First-principles data

- V2NaO4 [Cmcm], ISPIN = 1: r2SCAN meta-GGA V/N 9.6 Å3/atom [observed: V2NaO4 (C2/c): volume = 11.58 Å³/atom (293 K, diffraction)]
- Hf4OsIr3 [Im-3m]: r2SCAN meta-GGA V/N 17.3 Å3/atom
- PtSn2O6 [Pnnm], no spin: r2SCAN meta-GGA V/N 13.2 Å3/atom
- NbTbBa2O6 [I4/m]: DFT (PBE) V/N 15.5 Å3/atom [observed: volume = 15.19 Å³/atom (diffraction)]
- Fe2Li10N7 [P1]: r2SCAN meta-GGA V/N 9.8 Å3/atom
- Li2KSb [Fm-3m]: r2SCAN meta-GGA V/N 23.3 Å3/atom
- Ba2RhNbO6 [Fm-3m]: r²SCANh V/N 13.2 Å3/atom
- Ba(OH)Cl·2H2O [P4/nmm]: r²SCAN+rVV10 V/N 11.4 Å3/atom
- PbMnI4 [P2/m]: r²SCAN+rVV10 V/N 37.9 Å3/atom
- Co2La2O5 [Ima2]: r2SCAN meta-GGA V/N 13.5 Å3/atom
- Be3Ir2 [P-3m1]: r2SCAN meta-GGA V/N 11.9 Å3/atom
- V3Ni3S8 [Cm]: r2SCAN meta-GGA V/N 15.7 Å3/atom